DFT results

[TPSSh] delafossite ScCuO2 (R-3m): theoretical band gap E_g = 3.1 eV; vs experiment: optical gap 3.88 eV (3-layer polytype, powder, UV-vis absorption spectra)
[rev-vdW-DF2] BaAg2Ge2 (I4/mmm, No. 139): average volume per atom = 24 Å^3/atom; vs experiment: volume 22.42 Å³/atom (diffraction)
[SCAN+rVV10] Sn3CSi (R3m) (remark: doubtful: it includes the strain energy of another functional's geometry): formation energy per atom = 0.6 eV per atom
[DFT (PBEsol)] GaAlN2 (Cm, No. 8), under uniaxial strain of +0.75% in the [100] direction (remark: without LO-TO splitting): highest Γ-point phonon frequency = 698 cm⁻¹
[DFT (PBEsol)] BaGa2Ge2 (I4/mmm, No. 139): electron-phonon resistivity at 300 K = 44 uOhm cm
[HSE06 hybrid DFT] VPd (Pmma), +0.75% uniaxial strain along [100]: softest optical mode frequency at q = 0 (negative if unstable) = -214.7 cm⁻¹
[PBE0] Ga2Al2P3As (R3m, No. 160): theoretical band gap E_g = 2.8 eV
[SevenNet-0 (machine-learned potential)] AuInPd (F-43m, No. 216): average volume per atom = 22 Å^3/atom
[SOGGA] MgScAu2 (P4/mmm): polycrystalline longitudinal sound velocity = 3.748 km s⁻¹, transverse sound velocity v_t of the polycrystalline aggregate = 1.865 km s⁻¹, Debye temperature from elastic constants = 237.6 K
[DFT (PBEsol)] Co2NiGe2 (R3m, No. 160), 4 GPa: softest optical mode frequency at q = 0 (negative if unstable) = 141.4 cm⁻¹
[rigid-ion Morse (force field)] BaMgO2 (P4/nmm, No. 129) (remark: without LO-TO splitting): highest Γ-point phonon frequency = 614 cm⁻¹
[LC-ωPBE] BaCaOSe (P6_3mc, No. 186), in the BaCaOS lattice: theoretical band gap E_g = 8.9 eV